Crystal & Symmetry & System & Functional & Remark & Result & expt. \\
\hline
Ba$_{2}$CaUO$_{6}$ (barium calcium uranium oxide) & No. 14 & (010) slab, d$_{slab}$ = 9.1 Å & DFT (r2SCAN) & - & ionization energy 4.88 eV & - \\
BaIr2Ga3 & Cmcm & In substituting for Ga (6-fold site), 1 in 12 & MS-B86bl & doubtful: it includes the strain energy of another functional's geometry & substitution energy 0.79 eV & - \\
La-Au-Cu compound La$_{2}$Au$_{3}$Cu & No. 25 & Ni$_{Au}$ (next to 3 Au), substitution level 1/12 & HSEsol & - & density of states within about 0.4 eV of the Fermi level 0.557 states/eV per atom & - \\
FeB2O4 & C2/c & Cu substituting for Fe, 1 in 4 & hybrid DFT (HSE06) & not the ground state & theoretical gap between filled and empty levels 0.824 eV; net spin moment of the cell 13 μB; largest spin moment on one atom 3.652 μB & - \\
In$_{5}$GaP$_{3}$As$_{3}$ & No. 25 & Te$_{P}$ (site 3 of 3), substitution level 1/6 & DFT (r2SCAN) & - & theoretical widest gap near the Fermi level 0.376 eV; theoretical gap between filled and empty levels 0.000 eV & - \\
Fe-Rh-Pt compound FeRh$_{2}$Pt$_{9}$ & No. 123 & Mn$_{Fe}$, substitution level 1/4 & DFT (PBEsol) & - & substitution energy -0.45 eV & - \\
cubic calcium metasilicate perovskite & - & - & MACE-MPA-0 (machine-learned potential) & - & volume 9.4 Å³/atom & CaSiO3 (P-1): volume 13.36 Å³/atom (diffraction) \\
Co-Ni-Al compound CoNi$_{2}$Al$_{2}$ & No. 139 & (001) slab, d$_{slab}$ = 14.4 Å & DFT-LDA & - & work function 5.13 eV & - \\
SnAu$_{2}$F$_{8}$ (tin gold fluoride) & No. 2 & ultrathin sheet, 2 ML & vdW-DF-cx & - & electron affinity 7.33 eV & - \\
Mg-Pd-In compound Mg$_{2}$Pd$_{2}$In$_{3}$ & No. 12 & (100) slab, d$_{slab}$ = 9.1 Å & r²SCAN+SOC & - & work function 3.95 eV & - \\
Cs2Zn3S4 & Ibam & Ga substituting for Zn (site 2 of 2), 1 in 12 & optPBE-vdW & doubtful: it includes the strain energy of another functional's geometry & substitution energy 1.32 eV & - \\
hafnium trisulfide (HfS$_{3}$) & No. 11 & Te$_{Hf}$, doped with 12.5% tellurium & DD-r²SCANH+SOC & doubtful: the cells may differ in a second way, such as a distortion that only some of them made, so their differences needn't come from the stated change & theoretical widest gap near the Fermi level 2.277 eV; theoretical gap between filled and empty levels 2.277 eV & undoped HfS3 (ZrSe3 type, P21/m): optical gap 2.8 eV (optical absorption) \\
Ca-Y-Cu compound Ca$_{2}$YCu$_{9}$ & No. 12 & neutral V$_{Cu}$ (site 2 of 3), supercell of 36 atoms & hybrid DFT (HSE06) & - & density of states within about 0.4 eV of the Fermi level 0.413 states/eV per atom & - \\
Ca-Ir-Al compound CaIrAl$_{6}$ & No. 123 & - & DFT (PBEsol) & - & energy of formation -0.39 eV/atom & - \\
VSn$_{2}$S$_{5}$Se & No. 8 & - & rVV10 & - & mean spacing of the layers 5.830 Å & - \\
IGZO (InGaZnO$_{4}$) & No. 160 & B$_{Ga}$, substitution level 1/4 & optB88-vdW & doubtful: it includes the strain energy of another functional's geometry & substitution energy 0.89 eV & - \\
delafossite copper aluminum oxide & No. 166 & W$_{Al}$, substitution level 1/13 & vdW-DF2 & doubtful: it includes the strain energy of another functional's geometry & substitution energy 5.96 eV & - \\
Sr2MgBi2 & Cmc21 & (100) surface, 4.9 Å film & hybrid DFT (HSE06) & - & electron affinity 3.21 eV & - \\
SrTlSCl & No. 160 & N$_{S}$, substitution level 1/7 & hybrid DFT (HSE06) & - & theoretical gap between filled and empty levels 1.712 eV; net spin moment of the cell 1 μB & - \\
Ti-Ir-Co compound Ti$_{4}$Ir$_{2}$Co & No. 166 & neutral V$_{Ti}$ (7-fold site), supercell of 28 atoms & hybrid DFT (HSE06) & doubtful & net spin moment of the cell 3.377 μB & - \\
CaCu$_{2}$GaGe (calcium copper gallium germanide) & No. 44 & neutral Ge$_{Cu}$ (5-fold site), 25-site supercell, all Δμ = 0 relative to the elemental phases & DFT (r2SCAN) & - & defect formation energy -0.41 eV & - \\
MoMnFeAl & P4mm & V substituting for Mn, 1 in 8 & DFT (r2SCAN) & - & lattice constant a 2.944 Å; lattice constant c 5.787 Å; mean distance from the doped site to its 14 nearest neighbours 2.722 Å; change in volume per atom 0.908 % & - \\
CaYRh$_{4}$Ge$_{4}$ (calcium yttrium rhodium germanide) & No. 65 & Co$_{Rh}$, substitution level 1/12 & DFT-LDA & doubtful: it includes the strain energy of another functional's geometry & substitution energy 0.69 eV & - \\
Sc-Pt-Cu-Ga compound Sc$_{4}$PtCu$_{2}$Ga & No. 166 & (10-10) slab, d$_{slab}$ = 6.6 Å & hybrid DFT (HSE06) & - & theoretical band gap 0.00 eV & - \\
MgPd$_{7}$As$_{2}$Te$_{2}$ & No. 139 & neutral As$_{Pd}$ (12-fold site), supercell of 24 atoms & hybrid DFT (HSE06) & - & density of states within about 0.4 eV of the Fermi level 0.312 states/eV per atom & - \\
Na$_{6}$H$_{2}$Cl$_{3}$F & No. 8 & - & DFT (r2SCAN) & - & energy of mixing from Na3HF2 and Na3HCl2 in the P-3m1 structure 32.39 meV/atom & - \\
ScHCl & No. 166 & Bi$_{Sc}$, substitution level 1/8 & HSE12s & - & density of states within about 0.4 eV of the Fermi level 0.081 states/eV per atom & - \\
Ta4CN & C2/m & neutral N-on-C antisite, 36-atom cell, from the pure elements & DFT (r2SCAN) & - & defect formation energy -0.46 eV & - \\
Ni-Au-Sn compound NiAuSn$_{4}$ & No. 123 & (101) slab, d$_{slab}$ = 14.9 Å & DFT (PBEsol) & - & work function 4.25 eV & - \\
ordered CaMg$_{5}$Al$_{1.5}$Ga$_{0.5}$ & No. 5 & - & DFT-LDA & - & density of states within about 0.4 eV of the Fermi level 0.342 states/eV per atom & - \\
AuSnSb$_{2}$ (gold tin antimonide) & No. 122 & (110) slab, d$_{slab}$ = 4.5 Å & DFT (PBEsol) & - & work function 4.74 eV & - \\
ordered Hf$_{0.5}$Zr$_{0.5}$Se$_{0.75}$S$_{0.25}$Te & No. 8 & - & r²SCAN+D3(BJ) & - & volume 27.6 Å³/atom & - \\